- TiVGaGeC [Pnma, #62]: r²SCAN V/N 13.7 Å3/atom
- AgCuGaAlTe<sub>4</sub> [I-4, #82]: HSE V/N 29.2 Å3/atom
- VFeSb [F-43m]: r²SCAN+rVV10 V/N 16.4 Å3/atom
- barium metatantalate (BaTa<sub>2</sub>O<sub>6</sub>) [Fm-3m, #225]: HSE V/N 14.0 Å3/atom
- CdSe2 [Pbca]: r²SCANh V/N 25.1 Å3/atom
- Cs<sub>2</sub>HgSe<sub>2</sub> [Pbam, #55]: r²SCAN+rVV10 V/N 40.0 Å3/atom [lab value: volume = 39.83 Å³/atom (100 K, diffraction)]
- Hf<sub>4</sub>ZnC<sub>2</sub>Bi<sub>2</sub> [R3m, #160]: r²SCAN V/N 19.7 Å3/atom
- TaNb<sub>4</sub>Bi [Pmmn, #59]: r²SCAN V/N 21.4 Å3/atom
- ScTi<sub>2</sub>VO<sub>6</sub> [R-3, #148]: r²SCAN V/N 10.7 Å3/atom
- Be<sub>49</sub>C<sub>17</sub>N<sub>10</sub> [Cm, #8]: r²SCAN V/N 6.8 Å3/atom
- Y<sub>2</sub>Cu<sub>2</sub>O<sub>5</sub> [Pm, #6]: r²SCAN+U V/N 13.9 Å3/atom [lab value: Y2Cu2O5 (Pna21): volume = 13.14 Å³/atom (diffraction)]
- MoHg<sub>7</sub>P<sub>13</sub> [P-3, #147]: r²SCAN+rVV10 V/N 21.8 Å3/atom
- Sc4Zr4In [I4/mmm]: r²SCAN V/N 23.4 Å3/atom
- ScTi10Pt2B18 [Cmmm]: r²SCAN V/N 9.6 Å3/atom
- PtSbSiS<sub>4</sub>Br<sub>3</sub> [P-1, #2]: r²SCAN+rVV10 V/N 25.6 Å3/atom
- V<sub>2</sub>Si<sub>4</sub>O<sub>13</sub> [C2, #5]: r²SCAN+U V/N 14.7 Å3/atom
- Rb2Te3 [Immm]: r²SCAN+rVV10 V/N 39.0 Å3/atom [lab value: Rb2Te3 (Pnma): volume = 40.83 Å³/atom (diffraction)]
- Zr<sub>5</sub>TaC<sub>6</sub> [C2/c, #15]: r²SCAN V/N 12.7 Å3/atom
- Bi<sub>2</sub>Si<sub>2</sub>O<sub>7</sub> [P-1, #2], spin-unpolarized: B3LYP V/N 14.3 Å3/atom
- Sr<sub>2</sub>P<sub>7</sub>Br [P2<sub>1</sub>3, #198]: r²SCAN V/N 24.2 Å3/atom
- Ce<sub>2</sub>Y [P6/mmm, #191]: r²SCAN V/N 31.6 Å3/atom
- CsTi<sub>3</sub>GaBi<sub>4</sub> [P6/mmm, #191]: r²SCAN+rVV10 V/N 29.7 Å3/atom
- Rb<sub>2</sub>NaCa<sub>4</sub>CuI<sub>12</sub> [C2/m, #12]: r²SCAN V/N 43.5 Å3/atom
- Ba2BiInSe5 [Pnma]: r²SCAN+rVV10 V/N 31.2 Å3/atom [lab value: Ba2BiInSe5 (Cmc21): volume = 30.29 Å³/atom (293 K, diffraction)]